1. In3AlGaN2P3 in #8: PBE theoretical band gap 0.00 eV
2. FeNiI4 in C2/m: PET-OMat-S (machine-learned potential) (remark: doubtful: it includes the strain energy of another functional's geometry) formation energy -0.22 eV per atom
3. TiPt3Al8 in C222: PBE volume 17.0 Å³ per atom
4. Pb2CdAs2 in #36, strained +1.5% in shear between [100] and [001]: rev-vdW-DF2 (remark: doubtful) electron effective mass 0.34 electron masses
5. MoCrSi2 in #4, (001) plane strained biaxially by -2.4%: PBE density of states within about 0.2 eV of the Fermi level 0.726 states/eV per atom, spin polarisation near the Fermi level 17.65 %
6. MgZrN2 in #46: PBE theoretical smallest direct gap 0.414 eV
7. BeGeAs2 in #156: PET-OMAD-S (machine-learned potential) formation energy -0.11 eV per atom
8. HfCoIr2Si4 in #6, (001) plane strained biaxially by +3%: PBEsol longest distance from Co to its first shell of neighbours 2.356 Å, strain normal to the (001) plane -3.313 %
9. BaSrHfTiO6 in Pmmm, -1% biaxial strain in the (100) plane: r2SCAN theoretical smallest direct gap 2.929 eV
10. ZrTiGe2 in #38, (001) plane strained biaxially by -1%: AM05 density of states within about 0.2 eV of the Fermi level 0.404 states/eV per atom
11. SrHfSb2Te2 in #99: PBE lowest optical phonon at the zone centre (negative if imaginary) 47.74 cm⁻¹
12. PbCd4Se5 in #139, P = 3 GPa: PBE lattice constant a 4.087 Å, lattice constant c 28.52 Å, density 7.333 g/cm³, mean distance to the nearest neighbour 2.806 Å, mean distance from the Cd site to its 6 nearest neighbours 2.867 Å
13. CaPbP in #187: PBE formation energy -0.33 eV per atom
14. Fe3CoPt4Ni4 in Pmm2, +2% uniaxial strain along [100]: PBE magnetic moment 1.26 μB per atom
15. SnCdO2 in #8, Cm chemical order, 33% hetero-pairs: revPBE+D3(BJ) density of states within about 0.4 eV of the Fermi level 0.083 states/eV per atom
16. SnSi5C6 in #156, P = 4.5 GPa: PBEsol change in volume -2.115 %
17. TiSnO4 in #30: r²SCAN0 theoretical smallest direct gap 5.520 eV
18. RuCo2PdSi8 in #123: SevenNet-l3i5 (machine-learned potential) (remark: doubtful: it relaxed to a cell whose proportions differ from the given one's by over 8%) lowest optical phonon at the zone centre (negative if imaginary) -34.20 cm⁻¹
19. SnSSe, sheet: r2SCAN (remark: doubtful) electron affinity 5.33 eV
20. InGaPAs in #8, ε_[010] = +1.5%, uniaxial: PBEsol volume 24.1 Å³ per atom
21. Mg2SSe in #115, (001) plane strained biaxially by +1.2%: r2SCAN theoretical smallest direct gap 3.478 eV
22. Cs2PbSnBr6 in #123, with the lattice vectors of Cs2PbSnI6: HSE06@PBE theoretical smallest direct gap 2.321 eV
23. PtPbSTe in R3m: PBEsol formation energy -0.25 eV per atom
24. NbSSe, sheet: r2SCAN density of states within about 0.2 eV of the Fermi level 0.922 states/eV per atom
25. Mn3Co3In2N2 in #47: MACE-MPA-0 (machine-learned potential) bulk modulus 147 GPa
26. ditantalum hydride (Ta2H) in #12: PET-OMAD-S (machine-learned potential) volume 12.5 Å³ per atom
27. tantalum pentoxide (Ta2O5) in #55, (001) plane strained biaxially by -2%: PBEsol volume 16.6 Å³ per atom; vs experimental value: unstrained Ta2O5 (Pmmm): volume = 12.73 Å³/atom (diffraction)
28. WMo3Te8 in #187: rev-vdW-DF2 (remark: doubtful) hole mass (harmonic mean over directions) 1.615 m_e
29. Mg3GeO4 in #8, P = 9 GPa: rev-vdW-DF2 longest distance from Mg to its first shell of neighbours 2.193 Å, change in volume -7.484 %
30. Ge3Si3N8 in Imm2, -2% biaxial strain in the (001) plane: PBE lattice constant a 5.566 Å, lattice constant b 5.589 Å, lattice constant c 8.177 Å, density 5.408 g/cm³, mean distance to the nearest neighbour 1.854 Å, shortest distance from Ge to its first shell of neighbours 1.854 Å
31. Ga2AlAs3 in #44, (001) plane strained biaxially by -1%: SevenNet-l3i5 (machine-learned potential) lowest optical phonon at the zone centre (negative if imaginary) 78.16 cm⁻¹
32. YAlN2 in #123: PBE electron effective mass 0.09 electron masses